Computed values

## cubic CoCr3 in Pm-3n
DFT (LDA) results
remark: doubtful
lowest optical phonon frequency at Γ (imaginary shown as negative): 155.7 cm-1

## cubic Ag3S4TlZr in P-43m, using the Ag3TlTiS4 cell parameters
DFT-HSE06 results
average nearest-neighbour interatomic distance: 2.528 Å
average of the 4 shortest interatomic distances from the Zr site: 2.395 Å

## fluorite-type O2Si in Fm-3m
HSE06+D3(BJ) results
calculated min. direct gap: 3.602 eV
experimental value: O2Si (P42/mnm): optical gap 8.75 eV (single crystal, 290 K, optical absorption threshold)

## Cu2Sc2Se2TeS in P1
DFT-PBEsol results
volume: 20.3 A^3/atom

## rhombohedral Cd2Hg3S5 in R3m, under uniaxial strain of -1.2% in the [1-100] direction
DFT-HSE06 results
mean transverse strain ε_trans: 0.433 %

## YI3, sheet, on the lattice of NpI3
DFT-PBEsol results
ionization potential (IP): 5.80 eV

## SnSi4C5 in P3m1
HSE12 results
calculated min. direct gap: 3.549 eV

## Fe2Pt5Zn in I4/mmm, spins ferromagnetic
WC results
D(E) averaged from about 0.4 eV below to about 0.4 eV above E_F: 0.784 states/eV per atom
spin polarization ratio near the Fermi energy: -10.70 %
largest single-site spin moment (m_max): 2.939 Bohr magnetons

## rhombohedral FeNbO3 in R-3c
DFT-r2SCAN results
volume: 11.4 A^3/atom

## Zn2SnGeO6 in R3
DFT-PBEsol results
volume: 10.4 A^3/atom

## SiN2 in Pa-3, +1.2% uniaxial strain along [001]
HSE12 results
calculated min. direct gap: 7.804 eV

## Pb2TiO4 in I4/mmm
rSCAN results
calculated band gap: 1.68 eV